Ba₂CrF₆ (barium chromium fluoride) (No. 14) by r2SCAN+U (remark: the magnetic order is undecided) => net magnetization 0.44 Bohr magnetons per atom
Tl2Pt3SeS3 (Pm) by r2SCAN+rVV10 => cell volume per atom 21.1 Å³ per atom
Cs₄AuCl₅ (cesium gold chloride) (No. 38) by r2SCAN+rVV10 => theoretical lowest direct bandgap 3.84 eV
Mg₃BO₃I₃ (No. 2) by PBE => theoretical band gap 3.35 eV
MgS (magnesium sulfide) (No. 156) by r2SCAN => cell volume per atom 18.8 Å³ per atom; vs experiment: MgS (Fm-3m): volume = 17.61 Å³/atom (diffraction)
Li-Al compound LiAl₄ (No. 216) by r2SCAN => enthalpy of formation 0.22 eV atom⁻¹
LuCu6O8Cl (Fm-3m) by r2SCAN => Li intercalation capacity 37 mAh/g, average Li insertion potential 2.24 V
CeMg6Zn3 (P6/mmm) by r2SCAN (remark: the magnetic order is undecided) => net magnetization 0.00 Bohr magnetons per atom
elpasolite YNaRb₂F₆ (No. 225) by HSE06 => enthalpy of formation -3.45 eV atom⁻¹
MnNiGa3 (P3m1) by r2SCAN => net magnetization 0.66 Bohr magnetons per atom
B4H4S6 (P1) by r2SCAN+D4 => density 1.61 g/cc
In₃NbTe₄ (indium niobium telluride) (No. 217) by HSE06 => net magnetization 0.00 Bohr magnetons per atom
Sr₂OTe (No. 129) by DD-r2SCANH with spin-orbit coupling => theoretical band gap 3.31 eV
FeO (iron oxide) (No. 66) by r2SCAN+U => largest site-resolved magnetic moment 3.46 μB, μ0M 0.00 T, FM stabilisation energy against the most favourable competing order -111 meV per magnetic atom; vs experiment: FeO (Fm-3m): ordered moment = 4.03 μB (for Fe, for the composition Fe₀.₉₉O, at 8 K, by neutron diffraction, on a powder)
BaSrMn2As4 (Pmn21) by r2SCAN => cell volume per atom 24.6 Å³ per atom
FeCoLaSrO₆ (No. 216) by r2SCAN+U => largest site-resolved magnetic moment 3.74 μB, μ0M 0.62 T, FM stabilisation energy against the most favourable competing order 37 meV per magnetic atom
beta-Zr₂N₂S by r2SCAN => shear modulus 77 GPa, Young modulus 202 GPa
BaP₇ (barium phosphide) (No. 2) by r2SCAN+rVV10 => enthalpy of formation -0.38 eV atom⁻¹
CoThBr₆ (cobalt thorium bromide) (No. 146) by r2SCAN+U (remark: the magnetic order is undecided) => largest site-resolved magnetic moment 2.68 μB, μ0M 0.13 T, FM stabilisation energy against the most favourable competing order 0.0 meV per magnetic atom
ZnMnFe₄O₈ (zinc manganese iron oxide) (No. 216) by r2SCAN+U => theoretical lowest direct bandgap 1.33 eV
Hf5Te4 (I4/m) by r2SCAN => net magnetization 0.00 Bohr magnetons per atom
NaInS2 (I-42d) by r2SCAN => theoretical lowest direct bandgap 2.52 eV
Sr2CoO4 (Cmmm) by r2SCAN+U => theoretical lowest direct bandgap 0.41 eV
Ta₂Os₅IrB (tantalum osmium iridium boride) (No. 129) by PBE => enthalpy of formation -0.32 eV atom⁻¹
V-Ni-Sn compound VNiSn (No. 194) by r2SCAN => largest site-resolved magnetic moment 2.11 μB, μ0M 0.00 T, absolute value of the spin polarization at EF 0.0 %, FM stabilisation energy against the most favourable competing order -126 meV per magnetic atom
PbO (Cmc21) by HSE06+D3 => theoretical band gap 2.18 eV; vs experiment: PbO (phase not stated): band gap = 2.8 eV
CsCoF₅ (cesium cobalt fluoride) (No. 83) by r2SCAN+U => theoretical lowest direct bandgap 0.89 eV
NaReO4 (I41/a) by the Bethe-Salpeter equation (on r2SCAN's bands) => BSE-calculated electron–hole binding energy of the lowest-lying spin-singlet exciton 2.566 eV, energy of the first bright exciton relative to the lowest singlet exciton 456 meV, offset above S1 of the lowest singlet exciton that is not optically dark 170 meV, total oscillator strength of the lowest bright exciton 0.34 per nm³, first bright exciton's oscillator strength in its most strongly absorbed polarisation 1.0 per nm³, E(S1) − E(T1) 457.1 meV
BaPO3 (P21/c) by PBE => theoretical lowest direct bandgap 5.12 eV
CoNiGe₂ (cobalt nickel germanide) (No. 11) by r2SCAN => cell volume per atom 13.1 Å³ per atom
CrNdB₂S (No. 156) by PBE => enthalpy of formation -0.53 eV atom⁻¹
Ba2ZnBi2 (Pmmn) by r2SCAN => net magnetization 0.00 Bohr magnetons per atom